rock-salt CaS, ε_biax = -1.2% in the (111) plane by GW (G0W0 from PBE) → computed smallest direct gap 4.971 eV; vs measured: unstrained CaS (Fm-3m): smallest direct gap = 5.34 eV
ZrSeTe, 2D form by LDA → work function 5.14 eV
MnCdO₂ [R3̄m], ε_biax = +0.75% in the (0001) plane by revPBE (remark: not the ground state) → largest spin moment on one atom 4.378 μB
Ge₃Si [P4̄m2], +2% [001] uniaxial strain by GGA-PBEsol (remark: doubtful: the gap is so narrow that the bands may be crossed or inverted) → computed smallest direct gap 0.517 eV
TiSiO₄ [Cmmm], ε_biax = +2% in the (001) plane by GW (G0W0 from PBEsol) → computed band gap 2.86 eV
fluorite-type LuH₂ by rev-vdW-DF2 → density of states within about 0.2 eV of the Fermi level 0.194 states/eV per atom, mean Fermi velocity 7.150 10⁵ m/s
TaNb₃As₂Bi₂ [Pmm2] by MS2 → computed band gap 0.00 eV
NaKGeAs₂ [Ima2], ε_biax = -1% in the (001) plane by WC → energy relative to the unstrained cell 0.780 meV/atom, mean in-plane stress, positive in tension -0.529 GPa
InScYN₃ [I4mm] by PET-OMAD-S (machine-learned potential) → shear modulus (Hill average) 104.5 GPa, Young's modulus (Hill average) 260.1 GPa, elastic constant C11 319.1 GPa, elastic constant C12 74.25 GPa, elastic constant C13 118.9 GPa, elastic constant C33 266.0 GPa
Hf₂Ta₃C₅ [I4/mmm] by PET-MAD-S 1.6 (machine-learned potential) (remark: without LO-TO splitting) → highest zone-center phonon frequency 608 cm-1
Mg2ZnCdO4 [P-4m2], +1% uniaxial strain along [110] by PBE+D3 → mean electron effective mass 0.25 m_e
AlScYN₃ [P3m1], +1.6% [11̄00] uniaxial strain by WC → computed smallest direct gap 1.453 eV
K₂Ge₂Cl₃Br₃ [P4̄m2] by PET-OMAD-S (machine-learned potential) (remark: without LO-TO splitting) → highest zone-center phonon frequency 206 cm-1
CuMnTe₂ [P4/mmm] by GGA-PBEsol → volume 20.9 Å³/atom
Si₇C₉ [Pmm2], at p = 1 GPa by rVV10 → density of states within about 0.4 eV of the Fermi level 0.072 states/eV per atom
Al₂Ag₂SSe₃ [P3m1] by PET-OMAD-S+D3(BJ) (machine-learned potential) → volume 22.3 Å³/atom
Mg₄SSeTe₂ [Pm] by r2SCAN+rVV10 (remark: doubtful: it includes the strain energy of another functional's geometry) → energy relative to the Pmm2 order -11.06 meV/atom
Al₄PAs₃ [Cm], with the lattice vectors of Ga₄PAs₃ by GGA-PBEsol (remark: doubtful) → mean electron effective mass 0.33 m_e
MnTmEuC₂ [Pnma] by PBE+U → volume 16.3 Å³/atom
TiZrBa₂O₆ [P4/mmm], (100) in-plane biaxial strain of +2%, no out-of-plane cell relaxation by rigid-ion Morse (force field) → energy relative to the unstrained cell 13.28 meV/atom, mean in-plane stress, positive in tension 7.349 GPa
NiMnP [Pnma] by GGA-PBEsol → density of states within about 0.4 eV of the Fermi level 0.584 states/eV per atom, spin polarisation near the Fermi level -46.34 %, largest spin moment on one atom 2.241 μB
zinc-blende GaAs [F-43m], -3% uniaxial strain along [001], other dimensions held by GGA-PBE → computed band gap 0.25 eV; vs measured: unstrained GaAs (F-43m): band gap = 1.42 eV (300 K, bulk)
Sn₃Cu₂Au [P3̄m1] by GGA-PBEsol → lattice constant a 4.187 Å, lattice constant c 15.53 Å, density 9.582 g/cm³, mean distance to the nearest neighbour 2.630 Å
AlV₄Te₈ [F4̄3m] by SevenNet-l3i5 (machine-learned potential) (remark: without LO-TO splitting) → highest zone-center phonon frequency 279 cm-1
MgSnSiGeN₄ [Cm], ε_biax = +2% in the (001) plane by r²SCAN → energy relative to the unstrained cell 7.727 meV/atom, mean in-plane stress, positive in tension 5.062 GPa
Ru₃MoTi₂Si₃ [Amm2] by PET-OMAD-S (machine-learned potential) → formation energy -0.72 eV/atom
Zn₇MgS₆Se₂ [P3m1], ε_biax = +3% in the (0001) plane by r²SCAN → hole mass (harmonic mean over directions) 0.477 m_e, energy relative to the unstrained cell 15.70 meV/atom, mean in-plane stress, positive in tension 3.983 GPa
Mn₃LiO₆ [Cm] by r²SCAN → largest spin moment on one atom 3.680 μB
α-PbF₂ [Pnma], ε_biax = -1% in the (010) plane by GGA-PBEsol → mean electron effective mass 0.88 m_e
BiSb₃Te₆, 2D form by HSE → computed band gap 1.07 eV
CsCl-type OsHf, ε_biax = -2% in the (111) plane by PW91 → density of states within about 0.2 eV of the Fermi level 0.148 states/eV per atom, energy relative to the unstrained cell 17.21 meV/atom, mean in-plane stress, positive in tension -8.159 GPa
AlGa₃O₆ [R3], ε_biax = +0.8% in the (0001) plane by GGA-PBEsol → volume 9.5 Å³/atom